DFT results

Q: What does r2SCAN+rVV10 give for tetragonal Bi2InZnCs2 (P-4m2)?
A: The rigidity modulus is 7 GPa and the Young's modulus of elasticity is 20 GPa.

Q: What does r2SCAN give for OsRh31Ge16 (Pm)?
A: The rigidity modulus is 79 GPa and the Young's modulus of elasticity is 212 GPa.

Q: What does r2SCAN+rVV10 give for orthorhombic CoZnCsTe3 (C2221)?
A: The rigidity modulus is 5 GPa and the Young's modulus of elasticity is 15 GPa.

Q: What does r2SCAN give for pyrochlore Ta2Sn2O7?
A: The rigidity modulus is 92 GPa and the Young's modulus of elasticity is 234 GPa.

Task: estimate the r2SCAN result for Ca2SnGe3O9 (P-1).
Answer: rigidity modulus 31 GPa and Young's modulus of elasticity 79 GPa

Task: estimate the r2SCAN result for monoclinic Be2CdMgS4 (Pc).
Answer: rigidity modulus 35 GPa and Young's modulus of elasticity 91 GPa

Q: What does r2SCAN give for trigonal ZrScMgN3 (P3112)?
A: The rigidity modulus is 151 GPa and the Young's modulus of elasticity is 362 GPa.

Task: estimate the r2SCAN result for rhombohedral HfRbAsS (R3m).
Answer: rigidity modulus 33 GPa and Young's modulus of elasticity 81 GPa

Task: estimate the r2SCAN result for KSc3S5 (Pnma).
Answer: rigidity modulus 28 GPa and Young's modulus of elasticity 70 GPa

Task: estimate the r2SCAN result for rhombohedral Ti7N8 (R3m).
Answer: rigidity modulus 176 GPa and Young's modulus of elasticity 430 GPa

Q: What does r2SCAN+rVV10 give for orthorhombic ScSbSe3 (Fddd)?
A: The rigidity modulus is 25 GPa and the Young's modulus of elasticity is 62 GPa.

Q: What does r2SCAN+rVV10 give for rhombohedral Sn10HgAs30 (R-3m)?
A: The rigidity modulus is 16 GPa and the Young's modulus of elasticity is 40 GPa.

Q: What does r2SCAN give for orthorhombic GaCr4B4 (Pmmn)?
A: The rigidity modulus is 178 GPa and the Young's modulus of elasticity is 425 GPa.

Q: What does r2SCAN give for AuAlO2 (R-3m)?
A: The rigidity modulus is 77.7 GPa and the Young's modulus of elasticity is 206 GPa.

Q: What does r2SCAN give for rhombohedral Al4Si4C7 (R-3m)?
A: The rigidity modulus is 157 GPa and the Young's modulus of elasticity is 371 GPa.

Q: What does r2SCAN+rVV10 give for cubic PdAs2 (Pa-3)?
A: The rigidity modulus is 66 GPa and the Young's modulus of elasticity is 168 GPa.

Task: estimate the r2SCAN result for hexagonal Sn3Hf2Sc3 (P63/mcm).
Answer: rigidity modulus 55 GPa and Young's modulus of elasticity 139 GPa

Task: estimate the r2SCAN result for cubic PtLu (Pm-3m).
Answer: rigidity modulus 46 GPa and Young's modulus of elasticity 125 GPa

Task: estimate the r2SCAN+U+rVV10 result for monoclinic CuO.
Answer: rigidity modulus 36 GPa and Young's modulus of elasticity 98 GPa
Experiment gives it a shear modulus of 47 GPa (polycrystal, measured elastic data extrapolated to full density) and a Young's modulus of 125 GPa (polycrystal, measured elastic data extrapolated to full density).

Task: estimate the r2SCAN+rVV10 result for orthorhombic LaPS (Pnma).
Answer: rigidity modulus 46 GPa and Young's modulus of elasticity 114 GPa

Task: estimate the r2SCAN+rVV10 result for triclinic H6O13N4 (P1).
Answer: rigidity modulus 5 GPa and Young's modulus of elasticity 12 GPa

Task: estimate the r2SCAN result for monoclinic WTa4Sc7LiC9F6 (Cm).
Answer: rigidity modulus 75 GPa and Young's modulus of elasticity 182 GPa

Q: What does r2SCAN+rVV10 give for monoclinic Er2SrTe4 (P2/m)?
A: The rigidity modulus is 23 GPa and the Young's modulus of elasticity is 57 GPa.

Q: What does r2SCAN give for rhombohedral Al13Li12O26 (R-3)?
A: The rigidity modulus is 102 GPa and the Young's modulus of elasticity is 249 GPa.

Task: estimate the r2SCAN+rVV10 result for trigonal TeS (P3121).
Answer: rigidity modulus 11 GPa and Young's modulus of elasticity 28 GPa

Task: estimate the r2SCAN result for tetragonal Re2Ca2NaRbO10 (P4/nmm).
Answer: rigidity modulus 15 GPa and Young's modulus of elasticity 41 GPa

Task: estimate the r2SCAN+rVV10 result for cubic Rh2MgS4 (Fd-3m).
Answer: rigidity modulus 37 GPa and Young's modulus of elasticity 101 GPa

Q: What does r2SCAN give for rhombohedral Zr2NaN2Cl2 (R-3m)?
A: The rigidity modulus is 27 GPa and the Young's modulus of elasticity is 74 GPa.

Q: What does r2SCAN give for cubic Ni25Ta4 (I-43m)?
A: The rigidity modulus is 78 GPa and the Young's modulus of elasticity is 208 GPa.

Task: estimate the r2SCAN result for Mg24HgZn7O32 (P4/mmm).
Answer: rigidity modulus 109 GPa and Young's modulus of elasticity 270 GPa

Q: What does r2SCAN give for orthorhombic InZnSbO5 (Cmc21)?
A: The rigidity modulus is 54 GPa and the Young's modulus of elasticity is 145 GPa.

Task: estimate the PBEsol result for CsTa5W4Si18N36 (P-6).
Answer: rigidity modulus 42 GPa and Young's modulus of elasticity 105 GPa